* antifluorite Mg2C: LDA volume per atom 12.9 Å³/atom
* LaIn3 (Pm-3m, No. 221): GGA-PBEsol volume per atom 26.0 Å³/atom
* WGeSi (Cmcm, No. 63), +2% biaxial strain in the (010) plane: GGA-PBE volume per atom 15.0 Å³/atom
* ordered Sn0.5Ge0.25Si0.25 (P-4m2, No. 115): GGA-PBEsol volume per atom 27.7 Å³/atom
* β-InSe, +1.5% biaxial strain in the (0001) plane: PBE+D3(BJ) volume per atom 30.0 Å³/atom
* NbFeZn2 (P4/mmm, No. 123): GGA-PBEsol volume per atom 13.9 Å³/atom
* ordered Sn0.8Ge0.2Se0.2Te0.8 (R3m, No. 160): PET-OMAD-S (machine-learned potential) volume per atom 29.0 Å³/atom
* TaNbV2O10 (Pm), +1% uniaxial strain along [010]: GGA-PBE volume per atom 13.4 Å³/atom
* ordered Ga0.5Al0.5Sb0.25As0.75 (R3m, No. 160): GFN1-xTB (tight binding) volume per atom 24.0 Å³/atom
* PdNiSi2 (P21/m), +4.5% biaxial strain in the (001) plane: GGA-PBE volume per atom 14.2 Å³/atom
* CuAu-ordered Ga2PAs (P-4m2): GGA-PBE volume per atom 22.6 Å³/atom
* TaVS5 (Pm, No. 6), at 9 GPa: PET-OMAD-S (machine-learned potential) volume per atom 16.2 Å³/atom
* La2TiO5 (Pnma, No. 62), -1% biaxial strain in the (010) plane: r²SCAN volume per atom 15.3 Å³/atom [expt.: unstrained La2TiO5 (Pnma): volume 15.32 Å³/atom (diffraction)]
* ordered CdS0.5Se0.5 (Cm, No. 8): BLYP volume per atom 29.6 Å³/atom
* RbKCuBr4 (I-4m2, No. 119): PET-OMat-S (machine-learned potential) volume per atom 39.7 Å³/atom
* AlNbAs2Cl2 (P2/m, No. 10): r2SCAN+rVV10 volume per atom 20.9 Å³/atom
* ordered WSe1.5Te0.5 (P3m1, No. 156), -3% uniaxial strain along [11-20]: optB88-vdW volume per atom 22.4 Å³/atom
* ordered Mg0.5Zn0.5O (R-3m, No. 166), -2.4% biaxial strain in the (0001) plane: rigid-ion Morse (force field) volume per atom 9.0 Å³/atom
* ordered In0.75Ga0.25Te (I422, No. 97), +0.75% biaxial strain in the (001) plane: vdW-DF volume per atom 37.0 Å³/atom
* Li2TaAsO6 (R-3, No. 148): GGA-PBEsol volume per atom 9.6 Å³/atom
* AlB2N3 (Cmcm), at 2 GPa: rev-vdW-DF2 volume per atom 10.0 Å³/atom
* Ga4Cl7 (R-3m, No. 166), at 6 GPa: GGA-PBEsol volume per atom 21.0 Å³/atom
* pre-perovskite PbTiO3, +3% biaxial strain in the (001) plane: PET-OMat-S (machine-learned potential) volume per atom 16.1 Å³/atom [expt.: unstrained PbTiO3 (I4/m): volume 14.65 Å³/atom (293 K, diffraction)]
* EuFe6Ge4Si2 (Cmcm, No. 63): PBE+U volume per atom 13.8 Å³/atom
* Ti3Sn (Cmcm, No. 63): r²SCAN volume per atom 17.8 Å³/atom
* ordered Hg0.5Cd0.5S0.5Se0.5 (P3m1, No. 156): MACE-MPA-0 (machine-learned potential) volume per atom 28.6 Å³/atom
* AsSbSTe2 (R3m, No. 160), at 4 GPa: PBE+D3(BJ) volume per atom 24.6 Å³/atom
* FeB-type TiSi: LDA volume per atom 14.2 Å³/atom
* NaMgAs (P4/nmm, No. 129), -2.25% biaxial strain in the (001) plane: GGA-PBEsol volume per atom 22.1 Å³/atom [expt.: unstrained NaMgAs (P4/nmm): volume 23.26 Å³/atom (diffraction)]
* TiF2Br2 (Cmmm, No. 65), -1% biaxial strain in the (010) plane: PBE+D3(BJ) volume per atom 24.0 Å³/atom
* inverse trirutile Mn2TeO6 (P4_2/mnm, No. 136): GGA-PBEsol volume per atom 10.5 Å³/atom
* Hf2TiN3 (I4/mmm, No. 139): GGA-PBEsol volume per atom 10.8 Å³/atom